| Formula | Space group | System | Theory | Remark | Result | experiment |
|---|---|---|---|---|---|---|
| RbCl | Pm-3m | +3% biaxial strain in the (111) plane | PBE | - | E_strained − E_unstrained 3.426 meV atom⁻¹; average in-plane normal stress (+ tensile, − compressive) 0.622 GPa | - |
| ordered MoS₁.₂₅Se₀.₇₅ | P3m1 | +2.4% (0001) biaxial strain | GFN1-xTB (tight binding) | doubtful: it relaxed to a cell whose proportions differ from the given one's by over 8% | E_strained − E_unstrained 11.28 meV atom⁻¹; average in-plane normal stress (+ tensile, − compressive) 3.853 GPa | - |
| MnCdC₂O₆ | R3̄ | - | r2SCAN+rVV10 | - | directionally averaged hole effective mass (harmonic mean) 3.613 m₀; max. atomic spin moment ms 4.231 Bohr magnetons | - |
| SbFeO3 | P4mm | - | rev-vdW-DF2 | - | length of lattice vector a 3.654 Å; c-axis lattice parameter 4.782 Å; crystallographic density Dx 5.868 g/cc; mean nearest-neighbor separation 1.967 Å | - |
| SnSi4C5 | P3m1 | - | WC | - | electron effective mass 0.38 m₀ | - |
| Hf₂TaTiO₈ | Pm | - | MACE-MPA-0 (machine-learned potential) | - | lowest zone-centre optic mode frequency (negative when imaginary) 65.07 1/cm | - |
| indium bismuthide | P4/nmm | - | PBE+D3(BJ) | - | volume per atom 29 Å3/atom | volume 29.88 Å³/atom (diffraction) |
| Sn3N4 | I-43d | - | PET-OMAD-S (machine-learned potential) | - | shear modulus (VRH average) 42.07 GPa; VRH-averaged elastic modulus E 110.2 GPa; elastic constant C11 119.0 GPa; elastic constant C12 85.18 GPa; elastic constant C44 76.11 GPa | Sn3N4 (γ, spinel, Fd-3m): shear modulus 64 GPa (nanoindentation) |
| TaWMoS6 | - | sheet, -1.2% biaxial strain in its plane | r2SCAN | - | lowest zone-centre optic mode frequency (negative when imaginary) 96.50 1/cm | - |
| ZrHfSi4 | C2/m | - | WC | - | average DOS within approximately ±0.4 eV of the Fermi level 0.288 states/eV per atom | - |
| BaGe | Cmcm | -1% uniaxial strain along [100] | PBE | - | calculated bandgap 0.0 eV | - |
| C40 vanadium disilicide | - | - | r2SCAN | - | ΔHf -0.5 eV per atom | formation enthalpy -125.52 kJ/mol (298 K) |